Simulation summary

crystal	symmetry	case	functional	remark	volume [Å³/atom]	experiment
Al<sub>7</sub>As<sub>2</sub>PSb<sub>4</sub>	No. 160	-	r2SCAN meta-GGA	-	26	-
Nb<sub>3</sub>Ru<sub>5</sub>Ti<sub>2</sub>	No. 123	at 5 GPa	PET-MAD-S 1.6 (machine-learned potential)	-	15	-
ordered In<sub>0.2</sub>Ga<sub>0.2</sub>Al<sub>0.6</sub>Sb	No. 160	+3% biaxial strain in the (0001) plane	DFT (PBEsol)	-	32	-
BaIn	No. 2	-	DFT (PBEsol)	-	36	-
B<sub>4</sub>Mo<sub>3</sub>Pt	No. 47	-	SG4	-	10	-
As4Al2NSb5	Pm	-	MACE-MPA-0 (machine-learned potential)	doubtful: it relaxed to a cell whose proportions differ from the given one's by over 8%	27	-
BaGe<sub>3</sub>Te<sub>4</sub>	No. 6	-0.75% biaxial strain in the (100) plane	PET-OMat-S (machine-learned potential)	-	32	-
Mg3Cd5S8	R3m	-	DFT (PBEsol)	-	24	-
Al<sub>2</sub>O<sub>2</sub>ScY<sub>5</sub>	No. 38	-	HSE06 hybrid DFT	-	21	-
AsSeSm	No. 129	-2.4% biaxial strain in the (001) plane	DFT (PBEsol)	-	22	-
Co4Pt5In	P4/mmm	-	DFT-LDA	-	13	-
V3Al	Cmcm	-	HSE06 hybrid DFT	-	14	-
Al<sub>4</sub>Cu<sub>2</sub>Fe	No. 166	R-3m order with 50% unlike pairs	PET-OMat-S (machine-learned potential)	-	14	-
scandium arsenate	No. 14	-	DFT (PBEsol)	-	10	-
Mn2CoGe	F-43m	-	rSCAN	-	13	-
La2NiO4	I4/mmm	+1.5% uniaxial strain along [001]	SevenNet-l3i5 (machine-learned potential)	not the ground state	14	unstrained La2NiO4 (I4/mmm): volume 13.52 Å³/atom (diffraction)